Cd7Se3Te4 (R3m), on the lattice of Hg7Se3Te4 by HSE06 => calculated minimum direct energy gap 0.993 eV
Mo3Al2 (P4/mbm) by PBEsol (remark: doubtful: the cell is unstable against strain in DFT) => elastic constant C11 204.3 GPa, elastic constant C12 269.8 GPa, elastic constant C13 143.7 GPa, elastic constant C33 301.3 GPa, elastic constant C44 130.7 GPa
CsRb3AuI2Cl (Pm) by r²SCAN (remark: doubtful) => effective mass of electrons 0.79 mₑ
MgCdSe2 (P-4m2) by PET-OMAD-S+D3(BJ) (machine-learned potential) => mean phonon thermal conductivity κ_ph at a temperature of 300 K 3.837 W/(m·K), lattice thermal conductivity perpendicular to the c axis at 300 K 3.956 W/(m·K), c-axis component of the lattice thermal conductivity tensor at 300 K 3.599 W/(m·K), average lattice thermal conductivity of the isotopically pure crystal at 300 K 3.913 W/(m·K)
Ni2YB2C (I4/mmm, No. 139), biaxial ε_∥ = -1.2%, (100) plane by LDA => calculated electronic band gap 0.00 eV; vs expt.: unstrained Ni2YB2C (I4/mmm): band gap = 0 eV (a metal, no gap)
MoWSe4 (Cm, No. 8), at 6 GPa by vdW-DF-cx => volume per atom 18.4 A^3/atom
Cs4SSe (R-3m, No. 166) by PBEsol => ρ_calc 3.958 g/cc, mean distance to the closest neighbouring atom 3.487 Å, a-axis length 5.754 Å, unit cell dimension c 28.21 Å, Cs-site bond distance averaged over the first neighbor shell 3.742 Å
monoclinic As2Se3 by r²SCAN+D3(BJ) => wavenumber of the lowest-lying optical phonon at the Brillouin zone centre (negative if imaginary) 19.09 cm-1
ZnCdSeTe (I212121, No. 24), at 6 GPa by HSE06 => calculated electronic band gap 1.82 eV
Al3InN2As2 (P3m1, No. 156), at 5 GPa by HISS => mean density of states in a window of roughly ±0.2 eV centred on E_F 0.020 states/eV per atom
AlYLu2O6 (R-3, No. 148) by PET-OMAD-S (machine-learned potential) (remark: without LO-TO splitting) => highest phonon wavenumber at q = 0 (without LO–TO splitting) 618 cm-1
MgCd3Se3Te (P3m1, No. 156) by r²SCAN (remark: without LO-TO splitting) => highest phonon wavenumber at q = 0 (without LO–TO splitting) 305 cm-1